First-principles data

| Compound | Symmetry | System | Method | Remark | Result | lab value |
|---|---|---|---|---|---|---|
| Ba2LaNbO6 | C2/m | - | SevenNet-0+D3(BJ) (machine-learned potential) | - | V/N 16 Å³ per atom | volume 16.10 Å³/atom (diffraction) |
| TiRhCo4 | F-43m | - | DFT-r2SCAN | doubtful | near-Fermi-level density of states (DOS, window half-width ≈ 0.4 eV) 0.976 states/eV per atom; spin polarization near E_F -56.47 %; highest spin magnetic moment among all atomic sites 1.882 μB | - |
| (11-20)-oriented intermetallic Co₃Cu surface | R-3m, no. 166 | thickness t = 6.1 Å | DFT-PBEsol | - | workfunction 4.6 eV | - |
| (110)-oriented Sc₅GeTe₄ surface | I4/m, no. 87 | thickness t = 12.9 Å | DFT-HSE06 | - | workfunction 3.2 eV | - |